First-principles data

DFT-r2SCAN run on BaFeCd2H8 (P-3m1) finished: density-of-states mass of conduction electrons = 1.6 m₀, N_c at room temperature = 5.3e+19 cm⁻³, gap to the next-higher conduction band = 1.02 eV, m_h = 6.8 m₀, m_dh* = 21 m₀, effective density of states for holes at room temperature = 2.4e+21 cm⁻³
r2SCAN+U+rVV10 run on potassium calcium nickel chloride (KCaNiCl6) (C2) finished: Bader volume averaged over K sites = 21.8 Å3, Bader volume averaged over Ca sites = 13.1 Å3, Bader volume averaged over Ni sites = 9.3 Å3, Bader volume averaged over Cl sites = 32.4 Å3
DFT-r2SCAN run on lanthanum zinc germanide (La2Zn6Ge3) (P-62m) finished: cell volume per atom = 19 Å3/atom [experiment: volume = 19.41 Å³/atom (diffraction)]
r2SCAN+rVV10 run on lanthanum indium selenide (La6InSe5) (C2/m) finished: dip position in the reflection spectrum = 420 nm, reflectivity at the dip wavelength = 19 %
DFT-r2SCAN run on intermetallic Hf3Zr3FeAl2 (P-62m) finished: calculated electronic band gap E_g with SOC included = 0.00 eV
r2SCAN+rVV10 run on COS (R3m) finished: average Bader charge of C = 0.57 e, average Bader charge of O = -1.17 e, average Bader charge of S = 0.59 e
r2SCAN shifted to the HSE06 gap run on In2WO6 (P42/mnm) finished: long-wavelength refractive index = 2.18, high-frequency dielectric constant = 4.74, index of refraction n for 589 nm light = 2.26, double refraction at long wavelengths = 0.104, refractive-index anisotropy at 589 nm = 0.107, reciprocal dispersive power = 20
DFT-r2SCAN run on intermetallic Fe5Ni6Zn (Immm) finished: Bader volume averaged over Fe sites = 10.7 Å3, Bader volume averaged over Ni sites = 11.8 Å3, Bader volume averaged over Zn sites = 11.0 Å3
DFT-r2SCAN run on Ba4Sr4Cu7CoO24 (Cm) finished: net magnetization = 0.0 μ_B/atom
DFT-r2SCAN run on Rb2PdF6 (Fm-3m) finished: electron band mass = 3.30 m₀
r2SCAN+rVV10 run on potassium lanthanum copper sulfide (KLa2CuS4) (Cmcm) finished: electron band mass = 0.80 m₀
DFT-r2SCAN run on SrIrO4 (Pbcm) finished: Ir 5d orbital occupancy per atom = 6.1, Ir 5d-band center vs. E_F (occupied states) = -4.97 eV, O 2p orbital occupancy per atom = 4.9, O 2p-band center vs. E_F (occupied states) = -3.42 eV
DFT-r2SCAN run on magnesium rhodium germanide (Mg2RhGe2) (C2/m) finished: cell volume per atom = 18 Å3/atom
r2SCAN+rVV10 shifted to the HSE06 gap run on Cs2SrU2S7 (I4/mmm) finished: calculated optical absorption onset relative to E_g = 0.08 eV, E_onset (direct absorption, α = 10/μm) = 2.34 eV, 589 nm absorption coefficient due to k-conserving transitions = 0.91 per μm, maximum theoretical PV efficiency for a 0.5-micrometer-thick absorber (direct absorption only) = 19.6 %
r2SCAN+rVV10 run on cesium potassium lead chloride (CsKPb2Cl6) (R3) finished: electric field gradient V_zz at Cs = 4.97 ×10²¹ V/m², EFG asymmetry (Cs) = 0.00, abs(C_Q) for Cs = 0.412 MHz, max. NQR freq. (Cs) = 0.088 MHz, electric field gradient V_zz at K = 0.84 ×10²¹ V/m², EFG asymmetry (K) = 0.00
r2SCAN+U+rVV10 run on Rb3V2Br9 (P63/mmc) finished: E_hull = 0.0 meV atom⁻¹, volumetric mass density = 4.15 g cm⁻³
DFT-r2SCAN run on mercury tantalum fluoride (Hg2Ta2F11) (C2/c) finished: Hg 5d orbital occupancy per atom = 10, mercury 5d band centre (filled states only, valence band top at zero) = -5.69 eV, Ta 5d orbital occupancy per atom = 2.0, tantalum 5d band centre (filled states only, valence band top at zero) = -6.59 eV, F 2p orbital occupancy per atom = 5.5, fluorine 2p band centre (filled states only, valence band top at zero) = -5.20 eV
DFT-r2SCAN run on LiNbO3-type PbZnO3 finished: shear modulus μ = 57.6 GPa, Young's modulus E = 153 GPa, transverse contraction ratio = 0.33, volumetric mass density = 8.72 g cm⁻³, bulk modulus B = 146 GPa, universal anisotropic index = 0.15
r2SCAN+rVV10 run on potassium indium selenide (K9InSe7) (P21/c) finished: Bader volume averaged over K sites = 23.0 Å3, Bader volume averaged over In sites = 20.0 Å3, Bader volume averaged over Se sites = 46.0 Å3
DFT-r2SCAN run on Tb4N2Se3 (C2/m) finished: VB1–VB2 splitting = 0.55 eV
DFT-HSE06 run on SnGe3Te4 (R3m) finished: calculated minimum direct band gap = 0.22 eV, calculated electronic band gap E_g with SOC included = 0.18 eV, calculated direct gap E_g,dir with spin-orbit coupling included = 0.18 eV
DFT-r2SCAN run on intermetallic Ti5PdPt2 (P-4m2) finished: cell volume per atom = 16 Å3/atom
DFT-r2SCAN run on intermetallic ScPd4Zn5 (P4/mmm) finished: (ρλ)_max (worst transport axis) = 28.6 ×10⁻¹⁶ Ω m²
DFT-r2SCAN run on intermetallic SrSc5Al3 (P63/mcm) finished: nearest-neighbour Sc–Al distance = 2.77 Å, first-neighbor distance r(Sc–Sc) = 3.18 Å, first-neighbor distance r(Sr–Sr) = 3.18 Å